Computed values

formula; space group; case; experimental value; theory; remark; result
LaY7O12; C2/c; -; -; TASK; -; calculated TASK lowest direct band gap minus fundamental band gap 0.03 eV
hexagonal C4 Na1 Y7; P-6m2; no spin; -; r2SCAN; -; volume 23.5 Å³ per atom
orthorhombic Ba8 F23 Li6 Mg2 N1; Pmmn; -; -; r2SCAN; -; volume 13.0 Å³ per atom
orthorhombic Sb1 Sc2 Si1; Cmcm; -; -; PBEsol; -; "rigidity modulus 45 GPa; Young's modulus 115 GPa"
orthorhombic C3 N3 Ta5; Cmcm; -; -; r2SCAN; -; "surface formation energy of the most favourable termination of the easiest face at the C-rich extreme 0.71 J/m2; Φ for the most stable face and termination at the C-rich extreme 5.60 eV"
monoclinic Be1 H1 N2 O1 Re1; Pm; -; -; r2SCAN+rVV10; -; B0 187 GPa
rhombohedral Ge2 Se1 Te1; R-3m; -; -; r2SCAN+rVV10; -; "ρ_calc 6.08 g/cm^3; energy above the convex hull of competing phases 74 meV/atom; atomisation energy per atom 3.41 eV per atom"
monoclinic silica (SiO₂); C2/m; -; SiO2 (P42/mnm): optical gap = 8.75 eV (single crystal, 290 K, optical absorption threshold); HSE06; -; calculated Eg (direct) 7.34 eV
triclinic Ba5 Fe5 In2 O48 S12; P-1; -; -; r2SCAN+U; the magnetic order is undecided; "highest magnetic moment on any atom 3.50 Bohr magnetons; magnetization 0.05 T; energy gain of the FM state over the most stable alternative spin configuration 0.0 meV per magnetic atom"
trigonal Ni1 Pd2 Te2; P321; -; -; r2SCAN; -; volume 20.3 Å³ per atom
orthorhombic Al1 Ge1 O5 Sc1(021); Pbam; -; -; r2SCAN; -; surface energy σ 1.33 J/m2
trigonal C1 S2 Ti2; P-3m1; -; -; r2SCAN; -; B0 48 GPa
hexagonal Bi2 N6 Zr9; P-62m; -; -; r2SCAN; -; volume 16.3 Å³ per atom
orthorhombic Bi1 O2 Y2(100); Cmce; -; -; r2SCAN; perhaps lowered by a distortion; surface energy σ 1.10 J/m2
rhombohedral Ag6 As4 Ca3 S12; R3; -; -; HSE06; -; calculated band gap Eg 3.14 eV
trigonal B2 Hf1 N2 O9 Sn3 Ti2; P312; -; -; r2SCAN; -; formation enthalpy -2.32 eV per atom